First-principles data

Crystal; Symmetry; expt.; Functional; Result
rock-salt LiCl; Fm-3m; volume 17.00 Å³/atom (diffraction); GGA-PBEsol; mean atomic volume 16 Å³ per atom
Li2Lu; Fd-3m; -; GGA-PBEsol; "crystal density 4.817 g/cm^3; average nearest-neighbor distance 3.008 Å; cell length a 8.046 Å; average nearest-neighbor distance at the 16-coordinate Lu site 3.373 Å"
Al5BAs6; P3m1; -; r2SCAN meta-GGA; mean atomic volume 21 Å³ per atom
Sn3P4; P63/m; -; r2SCAN meta-GGA; mean atomic volume 30 Å³ per atom